cubic titanium dioxide (Fm-3m)
functional: DFT (PBE)
volume: 9.4 Å³/atom
measured: TiO2 (P42/mnm): volume = 10.40 Å³/atom (diffraction)

NiS3 (Pmmm)
functional: PET-OMat-S (machine-learned potential)
volume: 14.5 Å³/atom

ordered PbSe0.4Te0.6 (R3m)
functional: DFT (PBE)
volume: 43.5 Å³/atom

ordered Hf0.5Ti0.5C (P4/mmm)
functional: PET-MAD-S 1.6 (machine-learned potential)
volume: 11.4 Å³/atom

CrAl3 (Pm-3m)
functional: MACE-MPA-0 (machine-learned potential)
volume: 14.7 Å³/atom

SnPbO3 (Amm2)
functional: DFT-LDA
volume: 13.4 Å³/atom
measured: SnPbO3 (Fd-3m): volume = 15.39 Å³/atom (diffraction)

HfZrTi2Si8 (Cm), +2.4% biaxial strain in the (001) plane
functional: DFT (PBE)
volume: 16.0 Å³/atom

ZnGeN2 (P3m1)
functional: PW91
volume: 12.0 Å³/atom
measured: ZnGeN2 (Pna21): volume = 11.40 Å³/atom (diffraction)

21R-zinc sulfide, R3m configuration 1 prior to optimization
functional: PET-OMat-S (machine-learned potential)
volume: 20.2 Å³/atom
measured: ZnS (4-layer polytype, P63mc): volume = 19.81 Å³/atom (diffraction)

GaIn2N3 (I-4m2)
functional: DFT (PBEsol)
volume: 14.0 Å³/atom

MgCaTe2 (P3m1)
functional: PET-MAD-S 1.6 (machine-learned potential)
volume: 38.8 Å³/atom

GaInTe3 (C2/m)
functional: r2SCAN meta-GGA
volume: 31.9 Å³/atom

Pt4GeSi (Pmn21)
functional: SevenNet-0 (machine-learned potential)
remark: doubtful: it relaxed to a cell whose proportions differ from the given one's by over 8%
volume: 15.8 Å³/atom

VTaC2 (P-6m2), uniaxially strained by -1% along [0001]
functional: DFT-LDA
volume: 9.7 Å³/atom

Sc2YLaO6 (I-42m), +1% (110) biaxial strain
functional: DFT-LDA
volume: 12.3 Å³/atom

TiSe2 (P63/mmc), at 2 GPa
functional: GFN1-xTB (tight binding)
volume: 18.7 Å³/atom
measured: TiSe2 (P-3m1) at ambient pressure: volume = 21.80 Å³/atom (diffraction)

AlB2-type yttrium diboride
functional: r2SCAN meta-GGA
volume: 12.1 Å³/atom
measured: volume = 12.12 Å³/atom (diffraction)

Ru2Ni3Si10 (I4/mmm)
functional: PET-OMat-S (machine-learned potential)
volume: 14.1 Å³/atom

ordered Ba0.75Sr0.25Si2 (Cmmm)
functional: DFT (PBEsol)
volume: 23.9 Å³/atom

Ga3YTe4 (I422)
functional: DFT (PBE)
volume: 27.1 Å³/atom

HfSr2GeO6 (Fm-3m), P = 5 GPa
functional: DFT (PBEsol)
volume: 11.9 Å³/atom

hafnium silicate (P2)
functional: MACE-MPA-0+D3(BJ) (machine-learned potential)
volume: 15.2 Å³/atom
measured: HfSiO4 (I41/amd): volume = 10.73 Å³/atom (diffraction)

InScO3 (R32), +2% (0001) biaxial strain
functional: r2SCAN meta-GGA
volume: 12.6 Å³/atom

ordered InTe0.5Se0.25S0.25 (P3m1)
functional: SevenNet-l3i5+D3(BJ) (machine-learned potential)
volume: 31.9 Å³/atom